First-principles data

CaCu5-type LaNi5 in P6/mmm
functional: optB88-vdW
mean atomic volume: 14.3 Å^3/atom
expt.: volume 14.42 Å³/atom (diffraction)